First-principles data

CdZnP4 (P21/c)
functional: HSE06
theoretical lowest direct bandgap: 1.52 eV
theoretical E$_{g}$ (with SOC): 1.52 eV

Y$_{2}$PtTe$_{2}$ (P$\bar{3}$m1)
functional: HSE06
theoretical lowest direct bandgap: 1.20 eV
theoretical E$_{g}$ (with SOC): 0.00 eV

Na2Ca3(O2)4 (C2/c)
functional: HSE06
theoretical lowest direct bandgap: 4.60 eV
density: 2.98 g/cm³
E$_{hull}$ (compound itself excluded from the hull): 61 meV per atom

As$_{2}$Se$_{3}$ (P2$_{1}$/c)
functional: HSE06
theoretical lowest direct bandgap: 2.44 eV
theoretical E$_{g}$ (with SOC): 2.22 eV
measured: As2Se3 (amorphous): optical gap = 1.73 eV (optical absorption and reflectivity); As2Se3 (phase not stated): smallest direct gap = 2.2 eV (single crystal, optical absorption and photoconduction)

Gd$_{2}$Mo$_{2}$O$_{7}$ (Fd$\bar{3}$m)
functional: HSE06
theoretical lowest direct bandgap: 1.15 eV

Sr$_{3}$IrO$_{6}$ (R$\bar{3}$)
functional: HSE06
theoretical lowest direct bandgap: 2.24 eV

Na$_{2}$GaRhSe$_{4}$ (P2/m)
functional: HSE06
theoretical lowest direct bandgap: 1.77 eV
theoretical E$_{g}$ (with SOC): 1.69 eV
density: 5.04 g/cm³
E$_{hull}$ (compound itself excluded from the hull): 65 meV per atom

orthorhombic NaTaO$_{3}$ (Pnma)
functional: HSE06
theoretical lowest direct bandgap: 4.23 eV
measured: band gap = 4.0 eV (perovskite, powder, solid-state synthesis at 850 °C)

hexagonal InN
functional: HSE06
theoretical lowest direct bandgap: 0.71 eV
theoretical E$_{g}$ (with SOC): 0.70 eV
measured: band gap = 0.7 eV (wurtzite, 298 K, approximate), band gap = 0.7 eV (photoluminescence)

La$_{2}$CeYTi$_{2}$O$_{10}$ (Pmn2$_{1}$)
functional: HSE06
theoretical lowest direct bandgap: 2.52 eV

SiTe$_{2}$ (P2$_{1}$/c)
functional: HSE06
theoretical lowest direct bandgap: 1.53 eV

GaCr(BO$_{3}$)$_{2}$ (R$\bar{3}$)
functional: HSE06
theoretical lowest direct bandgap: 5.11 eV
theoretical E$_{g}$ (with SOC): 5.08 eV

BaTeSe2 (P-421m)
functional: HSE06
theoretical lowest direct bandgap: 1.85 eV
theoretical E$_{g}$ (with SOC): 1.81 eV

CsMn2NbWSi8O24 (P2)
functional: r2SCAN
theoretical lowest direct bandgap: 1.38 eV

Ta$_{3}$V$_{10}$S$_{24}$ (Cm)
functional: HSE06
theoretical lowest direct bandgap: 0.75 eV

Sc2Th3N6 (R-3c)
functional: r2SCAN
theoretical lowest direct bandgap: 1.83 eV